Calculated properties

Within PET-MAD-S 1.6 (machine-learned potential), hexagonal ScY (space group P-6m2) (-2.4% biaxial strain in the (0001) plane) is found to have a softest optical mode frequency at q = 0 (negative if unstable) of 107.6 cm⁻¹. cubic Ti2CaBaO6 (space group Fm-3m) (on the lattice of BaSrTi2O6) was studied in PBEsol (remark: without LO-TO splitting), where its ω_max(Γ) equals 782 cm⁻¹. Within PBE, a 2D sheet of HfSnS2Se2 is found to have a calculated bandgap of 0.00 eV. hexagonal MoTiS4 (space group P-6m2) (at 2 GPa) was studied in LDA, where its cell volume per atom equals 16.7 A^3/atom. Measurements on FePt (CuAuI type, P4/mmm) find an ordered moment of 2.8 μB (for Fe, 300 K, ordered, moment parallel to c, neutron diffraction). cubic FePt (space group Pm-3m) was studied in WC (remark: not the ground state), where its max. atomic spin moment ms equals 2.929 μB. Within HSE06, InAlPSb (space group Pmm2) (+1.5% shear strain between [010] and [100]) is found to have a calculated Eg (direct) of 0.743 eV. Ga3P2As (space group P3m1) (+1.5% uniaxial strain along [0001]) was studied in PET-OMat-S (machine-learned potential), where its cell volume per atom equals 22.0 A^3/atom. tetragonal AlTlZrAs2 (space group P-4m2) (on the lattice of TiTlAlAs2) was studied in PBE, where its average DOS within approximately ±0.2 eV of the Fermi level equals 0.662 states/eV per atom. Experimentally, unstrained CuCl (P63mc) has a volume of 21.25 Å³/atom (diffraction). Within SevenNet-l3i5 (machine-learned potential), wurtzite copper(I) chloride (space group P63mc) (+1% biaxial strain in the (0001) plane) is found to have a cell volume per atom of 19.9 A^3/atom. Within WC, tetragonal Mg2Li2CS (space group P4mm) is found to have an electron effective mass of 0.19 m_e. Within GW (G₀W₀@PBE), InAl2As3 (space group P3m1) (+1.6% uniaxial strain along [0001]) is found to have a calculated bandgap of 1.18 eV. orthorhombic TiZr2N3 (space group Immm) was studied in PBE, where its heat of formation equals -1.71 eV/atom. Mg2PdAg (space group P4/mmm) (+3.6% biaxial strain in the (110) plane) was studied in PBE, where its cell volume per atom equals 18.1 A^3/atom. Within PBEsol, a sheet of PbSnS2 (+1.5% biaxial strain in its plane) is found to have an orientationally averaged effective hole mass (harmonic average) of 0.525 m_e. Within PBE, hexagonal silicon carbide (space group P-6m2) is found to have an average DOS within approximately ±0.2 eV of the Fermi level of 0.285 states/eV per atom, an average Fermi velocity of 10.76 10⁵ m/s and a ΔE relative to Cm of 592.3 meV per atom. When MnB2 (P6/mmm) is measured, the saturation moment per atom is 0.0633 μB (AlB2 type). Within LDA, MnB2 (space group P6/mmm) (remark: not the ground state) is found to have a net magnetization of 0.54 Bohr magnetons per atom. Within PBE, cubic SnAgNi2 (space group Fm-3m) (on the lattice of Ni2MnSn) is found to have a calculated bandgap of 0.00 eV. Within PBEsol, ZrAgGe (space group I4/mmm) (+0.5% uniaxial strain along [110]) is found to have a cell volume per atom of 18.0 A^3/atom. Within r2SCAN+rVV10, orthorhombic HfNb3O8 (space group Cmmm) is found to have an average DOS within approximately ±0.4 eV of the Fermi level of 0.467 states/eV per atom. Within vdW-DF-C09, orthorhombic TiZrSrBaO6 (space group Pmm2) (+1.5% uniaxial strain along [001]) is found to have a total energy per atom referenced to zero strain of 1.754 meV per atom and a longitudinal stress in uniaxial tension (+) or compression (−) of 2.718 GPa. RbLiTi4O8 (space group F-43m) was studied in PBE, where its average DOS within approximately ±0.4 eV of the Fermi level equals 0.382 states/eV per atom, its spin polarisation in the vicinity of the Fermi level equals 14.34 % and its max. atomic spin moment ms equals 0.158 μB. GeC7 (space group P-43m) (+0.5% biaxial strain in the (001) plane) was studied in PBE, where its electron effective mass equals 0.43 m_e. monoclinic WSnO5 (space group Pm) (-3.6% uniaxial strain along [001]) was studied in PBE (remark: doubtful), where its electron effective mass equals 0.61 m_e. Ag2YTe2F (space group Cmmm) was studied in PET-MAD-S 1.6 (machine-learned potential), where its Hill shear modulus equals 20.57 GPa, its aggregate Young's modulus Y (VRH) equals 53.77 GPa, its isotropic Poisson ratio (VRH) equals 0.307, its speed of sound (longitudinal, polycrystalline) equals 3.481 km/s, its shear sound speed (polycrystalline) equals 1.836 km/s and its θD from the mean sound velocity equals 205.6 K.